| formula | space group | system | method | remark | ionization potential [eV] | observed |
|---|---|---|---|---|---|---|
| YTaO4 | I-4m2 | (100) surface, 8.0 Å film | HSE06@PBE | - | 7.79 | - |
| (001)-oriented diamond cubic Si surface | Fd-3m | 10.9 Å film with H-terminated surfaces | DFT-PBE | - | 5.02 | - |
| Ti2PtPdSi2 | Pmn21 | (100) surface, 3.8 Å film | DFT-r2SCAN | - | 4.57 | - |
| (110)-oriented CaMgGe surface | F-43m | slab thickness = 19.2 Å | HSE06@PBE | - | 3.90 | - |
| BiSbTe3 | P2/m | sheet, 2 layers | PBE+D3 | - | 4.88 | - |
| As4S3Se3 | Cm | ultrathin sheet, layer number N = 1 | DFT (LDA) | - | 5.53 | - |
| GeSi5 | P3m1 | (11-20) surface, 5.9 Å film, hydrogen-capped | optB88-vdW | - | 5.04 | - |
| (11-20)-oriented KSrCO3F surface | P-6m2 | slab thickness = 13.1 Å | PBE+D3(BJ) | - | 5.42 | - |
| CdHgZnS3 | Cm | (010) surface, 6.1 Å film | HSE06@PBE | - | 6.55 | - |
| (010)-oriented Ga4P2AsSb surface | Cm | slab thickness = 8.0 Å | DFT (LDA) | - | 5.12 | - |
| (010)-oriented SiGe surface | Imm2 | 17.8 Å film with H-terminated surfaces | HSE03 | - | 4.75 | - |
| (11-20)-oriented AlInO3 surface | R3c | slab thickness = 7.7 Å | DFT (LDA) | - | 6.93 | - |
| Si3N4 | - | (0001) film, about 7 Å thick, with P for the outermost N | DFT-PBEsol | - | 5.84 | - |
| (110)-oriented Cs2SnBr2I4 surface | Imm2 | slab thickness = 6.9 Å | HSE06@PBE | - | 6.46 | - |
| (11-20)-oriented Ga3AlN4 surface | P3m1 | slab thickness = 7.9 Å | AM05 | - | 5.64 | - |
| Hf2ZrS2Se4 | Cm | ultrathin sheet, layer number N = 1 | rVV10 | - | 5.87 | - |
| (11-20)-oriented InBNP surface | R3m | slab thickness = 6.8 Å | DFT-PBE | - | 4.92 | - |
| GeSnO4 | Cmmm | (010) surface, 6.6 Å film | DFT-PBE | - | 7.66 | - |
| (11-20)-oriented LaAuO2 surface | R-3m | slab thickness = 5.8 Å | HSE03 | - | 4.58 | - |
| (100)-oriented HfTiO4 surface | C2/m | slab thickness = 15.4 Å | DFT-PBE | - | 6.04 | - |
| (11-20)-oriented Sc3AlN4 surface | R-3m | slab thickness = 6.2 Å | r2SCAN+D3(BJ)-ATM | - | 3.80 | - |
| (11-20)-oriented In4GaP3Sb2 surface | R3m | slab thickness = 6.4 Å | DFT-PBEsol | - | 4.98 | - |
| (010)-oriented InGaAl2N4 surface | Cm | slab thickness = 6.5 Å | DFT-r2SCAN | - | 5.69 | - |
| La2CdSnO6 | P21/c | (001) surface, 9.0 Å film | DFT-PBEsol | - | 5.57 | - |
| WS2 | P63/mmc | sheet, 1 layer | DFT-PBEsol | - | 5.73 | WS2 (R3m): ionisation energy 5.74 eV (film, 1 layer) |
| neighborite (NaMgF3) | - | (001) facet, slab thickness = 8.0 Å | rev-vdW-DF2 | - | 8.14 | - |
| (110)-oriented c-BN surface | - | slab thickness = 5.1 Å | PBE0@PBE | - | 7.80 | - |
| (110)-oriented B1 RbBr surface | - | slab thickness = 14.9 Å | DFT (LDA) | - | 5.64 | - |
| BiSbSTe2 | R3m | sheet, 2 layers | PBE+D3 | doubtful | 5.83 | - |
| (11-20)-oriented Li3LaCSe surface | P3m1 | slab thickness = 8.1 Å | AM05 | - | 2.93 | - |
| (001)-oriented KAgSiO3 surface | C2/c | slab thickness = 5.0 Å | DFT-r2SCAN | - | 4.47 | - |
| (10-10)-oriented wurtzite ZnO surface | P63mc | slab thickness = 5.6 Å | HSE06@PBE | - | 7.37 | ionisation energy 7.82 eV ((10-10) face) |